First-principles data

Calculations on InBr3 (space group C2/m) with DFT (PBEsol) yield a volume of 32.6 Å³/atom. Experimentally, it has a volume of 30.33 Å³/atom (diffraction).
With PBE+D3, we obtain for calcite-type MnCO3 (remark: D3 may have made this false) an enthalpy of formation of -1.49 eV atom⁻¹. As measured, MnCO3 (R-3c) has a formation enthalpy of -894.1 kJ/mol (298 K).